Simulation summary

compound & space group & case & theory & remark & highest optical phonon frequency at Γ [cm^-1] & measured \\
\hline
rhombohedral BaTiO3 & R3m & -2% biaxial strain in the (0001) plane & DFT (PBE) & without LO-TO splitting & 549 & unstrained BaTiO3 (R3m): highest zone-centre phonon = 522 cm⁻¹ (single crystal, Raman scattering) \\
MoSe2 & - & two-dimensional structure, in-plane uniaxial ε = +1%, ⊥ shortest lattice translation & GFN1-xTB (tight binding) & without LO-TO splitting & 301 & - \\
Cd2SiO4 & Pbam & - & SevenNet-l3i5 (machine-learned potential) & without LO-TO splitting & 732 & - \\
WO2 & - & two-dimensional structure & SevenNet-l3i5 (machine-learned potential) & without LO-TO splitting & 656 & - \\
B3 AlP & - & +1.6% (110) biaxial strain, out-of-plane dimension fixed & DFT (PBE) & without LO-TO splitting & 413 & unstrained AlP (zincblende, F-43m): zone-centre TO phonon = 54.5 meV \\
ScAlP2 & P3m1 & - & DFT (PBEsol) & without LO-TO splitting & 387 & - \\
wurtzite CdS & - & ε_biax = -0.8% in the (0001) plane & DFT (PBE) & without LO-TO splitting & 284 & CdS (F-43m): highest zone-centre phonon = 246 cm⁻¹ (film, 4.1 nm, 100 K, in situ resonant Raman) \\
SnSi4C5 & P3m1 & - & GFN1-xTB (tight binding) & without LO-TO splitting & 864 & - \\
HfSnO4 & Cmmm & ε_[010] = -1%, uniaxial & DFT (PBE) & without LO-TO splitting & 749 & - \\
PbZnSSe & R3m & constrained to the PbCdSSe lattice & DFT (PBE) & without LO-TO splitting & 257 & - \\
ScTaO4 & Pnc2 & +1.6% uniaxial strain along [001] & DFT (PBEsol) & without LO-TO splitting & 838 & - \\
LuTaO4 & P-4m2 & - & MACE-MPA-0 (machine-learned potential) & without LO-TO splitting & 656 & - \\